Simulation summary

Pm3Tm in P63/mmc
functional: r2SCAN
calculated density: 7.31 g/cm^3
electronic DOS g(E_F): 1.22 per eV per atom

Nb3NaO8(101) in No. 14
functional: r2SCAN
specific surface energy: 0.9 J m-2

ZnCo2Si(103) in No. 123, NSP calculation
functional: PBEsol
specific surface energy: 2.2 J m-2

Ca3SbN(10-10) in No. 194
functional: r²SCAN+rVV10
specific surface energy: 1.0 J m-2

SnBeAg2Se4 in No. 82
functional: r²SCAN's harmonic phonons
band gap shift due to zero-point motion in a fixed cell, with phonons from r2SCAN: -43 meV
vibrational correction to E_g at 300 K and fixed lattice constants from r2SCAN lattice dynamics: -64 meV

YLa2C6 in No. 12
functional: optB86b-vdW
ΔH_f: -0.3 eV atom⁻¹

ZrRh2Si in No. 62
functional: r²SCAN, for the best-conducting or the mean polarisation
remark: above a zero of ε1 at 0.57 eV that is too damped to count
lowest plasmon energy for the electric field along the most conductive direction or averaged over directions: 19.87 eV

Sr-hardystonite (ZnSr2Si2O7)
functional: MPB, on r²SCAN with the gap of HSE06
short-wavelength limit of anomalous group-velocity dispersion in a waveguide: 610 nm

MnMo2B2(201) in No. 127
functional: r2SCAN
work function Φ: 4.6 eV

Hf2AlN MAX phase in P63/mmc
functional: Boltzmann equation in r²SCAN
remark: without scattering by electrons; metallic, and in good metals electrons carry most of the heat; the lattice part leaves out scattering by electrons, so may be too high
κ_e at 300 K (Wiedemann–Franz, r2SCAN): 40.00 W m-1 K-1
ratio of largest to smallest principal lattice thermal conductivity at 300 K from the phonon Boltzmann equation at the r²SCAN level: 1.73
r2SCAN BTE phonon thermal conductivity κ_ph in the direction of poorest heat conduction at 300 K: 16.22 W m-1 K-1
isotropic average of the lattice thermal conductivity at 300 K at the r2SCAN level: 24.1 W m-1 K-1

InZr4N2 in No. 194
functional: r2SCAN
total magnetic moment per atom: 0.0 μB per atom

ReGd2O5 in No. 85
functional: HSE06
computed lowest direct bandgap: 2.05 eV

TiMoP3O12 in No. 9
functional: r2SCAN
average volume per atom: 14 Å^3/atom

Tl4PtCs in No. 51
functional: r2SCAN
bulk modulus K: 22 GPa

Pb4La2O7 in P-1, (001) surface
functional: r²SCAN+rVV10
specific surface energy: 0.2 J m-2

ZnAs in No. 61, temperature: 300, grain: 1
functional: Boltzmann equation in r²SCAN
average κ_L at 300 K (BTE, r2SCAN): 3.29 W m-1 K-1
r2SCAN BTE phonon thermal conductivity κ_ph in the direction of poorest heat conduction at 300 K: 2.85 W m-1 K-1
ratio of largest to smallest principal lattice thermal conductivity at 300 K from the phonon Boltzmann equation at the r²SCAN level: 1.24
mean relative phonon linewidth at 300 K (BTE, r2SCAN): 3.91 %
ratio of coherence conductivity κ_c to total lattice thermal conductivity κ_L at 300 K (BTE with the r2SCAN functional): 6.25 %
average lattice thermal conductivity at 300 K for a grain size of 1 nm (BTE, r2SCAN): 0.428 W m-1 K-1
experiment: thermal conductivity = 2 W/(m K) (295 K, total conductivity measured at 2-400 K)